First-principles data

- LiCa2Mg2AlN4 [C2/m]: DFT (r2SCAN) density 2.98 g/cm³, energy above competing phases 31 meV/atom
- Bi2SCl4 [Ima2, #46]: r²SCAN+D4 formation energy -1.0 eV/atom
- V2O5 [C2/m, #12]: r²SCAN+D4 volume 14 Å³/atom [measured: V2O5 (Pmmn): volume 12.91 Å³/atom (diffraction)]
- Pd6B (0 0 1) surface [C2/c, #15]: r²SCAN+rVV10 work function 5.1 eV
- WCo3Ac4O12 [P21/c, #14]: r²SCAN+U shear modulus 57 GPa, Young's modulus 149 GPa
- Zr2Ta [P-3m1]: DFT (r2SCAN) density 9.55 g/cm³, energy above competing phases 188 meV/atom, cohesive energy 6.26 eV/atom, states at Fermi level 1.67 per eV per atom
- NiMgLa2O6 [R-3, #148]: r²SCAN+U density 6.65 g/cm³, energy above competing phases -9 meV/atom
- CsSr5N10 [P4/mmm]: r²SCAN+rVV10 mean surface energy of the equilibrium shape 0.31 J/m², share of the equilibrium shape on its main form of face 57 %, flatness of the equilibrium shape 2.67, elongation of the equilibrium shape 1, formation energy of a 5 nm particle -0.582 eV per atom
- Ir15Os4Mo5 [P-6m2, #187]: DFT (r2SCAN) bulk modulus 374 GPa
- monoclinic Ga2S3, carriers: holes: HSE06 with spin-orbit coupling where it matters, at 300 K density-of-states mass of the holes in HSE06 2.24 mₑ
- K2Sc12Ge3PS11 [P1]: DFT (r2SCAN) density 3.27 g/cm³, energy above competing phases 18 meV/atom, cohesive energy 5.21 eV/atom, states at Fermi level 0.12 per eV per atom
- Li2NiGe [F-43m], (331) surface, no spin: DFT (r2SCAN) surface energy 1.0 J/m2
- Sn2AuPd5 [Pbam, #55]: DFT (r2SCAN) formation energy -0.4 eV/atom
- Ti2HfN3 (20-21) surface [P63/mmc, #194]: DFT (r2SCAN) surface energy 2.0 J/m2
- Ir2CuKS4 [P-3m1, #164]: DFT (r2SCAN) formation energy -0.6 eV/atom
- PaS2 (0001) surface [P-3m1, #164]: r²SCAN+rVV10 surface energy 0.1 J/m2